According to HSE06, Sc$_{2}$PSe (space group Pmmn, orthorhombic) has an incompressibility of 95 GPa.
At the PBEsol level, ordered GaP$_{0.4}$As$_{0.2}$Sb$_{0.4}$ (space group I-4m2, tetragonal) (-3% biaxial strain parallel to (001)) shows a V/N of 23 Å³ per atom.
According to r2SCAN, C$_{10}$H$_{8}$Cl$_{2}$CuI$_{2}$N$_{2}$ (space group P-1, triclinic) (uniaxial strain ε = +1.5% along [100]) has a net spin moment of 0.0 Bohr magnetons per atom.
According to r2SCAN, NbC$_{2}$ (space group P6/mmm, hexagonal) has a calculated VBM–CBM gap of 0.0 eV.
According to HSE06, In$_{2}$B$_{2}$NAs$_{3}$ (space group Amm2, orthorhombic) (remark: doubtful: it relaxed to a cell whose proportions differ from the given one's by over 8%) has a calculated VBM–CBM gap of 0.0 eV.
According to PET-OMat-S (machine-learned potential), BaCaCdP$_{2}$ (space group Cmc2$_{1}$, orthorhombic) has an E$_{form}$ of -0.9 eV atom⁻¹.
At the r2SCAN level, Y6CAs2S3 (space group C2/m) (on the lattice of Y6CP2S3) shows a DOS near E$_{F}$ (about ±0.4 eV) of 0.246 states/eV per atom.
At the LDA level, ZrW2MoSi4 (space group C2/m) shows a DOS near E$_{F}$ (about ±0.2 eV) of 0.546 states/eV per atom.
According to PBEsol, MnFe$_{4}$Pt$_{3}$Co$_{4}$ (space group Pmmm, orthorhombic) (remark: doubtful: it relaxed to a cell whose proportions differ from the given one's by over 8%) has a V/N of 12 Å³ per atom.
According to HSE06, Cs4ZnCdSb2H2 (space group Pm) (+0.5% uniaxial strain along [001]) has a maximum first-shell bond length around cadmium of 1.869 angstrom.
At the r2SCAN level, ordered In$_{0.25}$Al$_{0.75}$P$_{0.5}$Sb$_{0.25}$As$_{0.25}$ (space group Cm, monoclinic) ((100) in-plane biaxial strain of +2%, no out-of-plane cell relaxation) shows a calculated VBM–CBM gap of 1.1 eV.
At the PBEsol level, BaFeRhO$_{6}$ (space group P312, trigonal) (pressure: 3 GPa) (remark: doubtful) shows a volumetric strain of -3.067 %.
According to MGGAC, Rb$_{2}$GeClBr$_{5}$ (space group I4mm, tetragonal) (remark: doubtful) has a hole conductivity effective mass (directional harmonic mean) of 1.354 m_0.
According to PBEsol, Ga$_{5}$NPAs$_{3}$ (space group P1, triclinic) (Cm-ordered, unlike-pair fraction 42%) (remark: doubtful: it relaxed to a cell whose proportions differ from the given one's by over 8%) has a V/N of 19 Å³ per atom.
According to rev-vdW-DF2, PS$_{3}$F (space group Pc, monoclinic) has an electron effective mass m* of 1.42 m_0.
According to r2SCAN, Cu$_{2}$CoS$_{3}$ (space group Pmmn, orthorhombic) has an E$_{form}$ of -0.2 eV atom⁻¹.
According to r²SCAN+D3(BJ), C$_{6}$H$_{4}$Br$_{2}$S (space group P2$_{1}$/c, monoclinic) (pressure: 1 GPa) (remark: doubtful) has an electron effective mass m* of 3.43 m_0.
According to PET-OMAD-S (machine-learned potential), C$_{26}$H$_{12}$Cl$_{4}$GaS$_{14}$ (space group P2$_{1}$/m, monoclinic) (remark: doubtful: it includes the strain energy of another functional's geometry) has an E$_{form}$ of 0.0 eV atom⁻¹.
According to r2SCAN, Sc$_{4}$AgNi$_{2}$Hg (space group R-3m, rhombohedral) has an elastic modulus C$_{33}$ of 151.6 GPa, an elastic modulus C$_{44}$ of 34.09 GPa, a VRH Poisson's ratio of 0.345, a speed of sound (longitudinal, polycrystalline) of 4.628 km s⁻¹, a transverse elastic wave velocity in the polycrystal of 2.252 km s⁻¹ and a Debye temperature from elastic constants of 286.4 K.
According to HSE06, Zr$_{4}$GeC$_{2}$Se (space group P-6m2, hexagonal) has a DOS near E$_{F}$ (about ±0.2 eV) of 0.284 states/eV per atom.
At the HSE06+D3 level, PF$_{3}$ (space group Ama2, orthorhombic) shows a strong-absorption onset (α = 10 μm⁻¹) of 7.560 eV, a reflectivity at 589 nm of 2.469 %, a RI at 589 nm of 1.373, an extinction coefficient at 589 nm of 0.000, a RI at 193 nm of 1.550 and an extinction coefficient at 193 nm of 0.000.
At the r2SCAN level, InGa$_{6}$P$_{3}$As$_{4}$ (space group R3m, rhombohedral) (+2% biaxial strain parallel to (0001)) shows a lattice constant a of 4.067 angstrom, a cell length c of 67.85 angstrom, a mass density of 4.745 g/cm3, a mean nearest-neighbour (NN) spacing of 2.421 angstrom, a minimum first-shell coordination distance d$_{min}$ of P of 2.353 angstrom and a maximum first-shell bond length around phosphorus of 2.519 angstrom.
At the PET-OMAD-S+D3(BJ) (machine-learned potential) level, C$_{10}$H$_{10}$Cl$_{2}$HgN$_{6}$O$_{2}$ (space group P-1, triclinic) (pressure: 1.5 GPa) shows a V/N of 10 Å³ per atom. Experiment gives C10H10Cl2HgN6O2 (P-1) at ambient pressure a volume of 11.54 Å³/atom (298 K, diffraction).
According to PBEsol, Cd2LaPt (space group Cmcm) has an incompressibility of 87 GPa.